| formula | symmetry | case | method | calculated E_g (direct) [eV] | expt. |
|---|---|---|---|---|---|
| triclinic AuGaTe₃ | P-1 | (010)-oriented surface, 19.2 Å slab | HSE | 0.379 | - |
| monoclinic InGa₂Al₃P₆ | C2 | (100)-oriented surface, 17.6 Å slab | HSE | 1.850 | - |
| Rb₂TeO₂F₄ | - | (110)-oriented slab, ~10 Å slab cut parallel to {10-10} of the hexagonal parent structure, with Tl occupying the outermost Rb sites | r²SCAN | 3.957 | - |
| triclinic Sb₂SeTe₂ | P-1 | 2D form, 1-layer-thick film | DFT-LDA | 0.803 | bulk Sb2SeTe2 (alloy, R-3m): band gap 0.38 eV (4.2 K, infrared transmission) |
| AuTlS2 | P4/mbm | (100) surface, 11.1 Å film | r2SCAN+SOC | 0.756 | - |
| tetragonal BeTl₂GeTe₄ | I-42m | (001)-oriented surface, 13.1 Å slab | HSE | 0.835 | - |
| K2GeF6 | Fm-3m | - | HISS | 9.999 | - |
| orthorhombic Rb₂PdCl₃I | Amm2 | (110)-oriented surface, 10.3 Å slab | r2SCAN+rVV10 | 1.298 | - |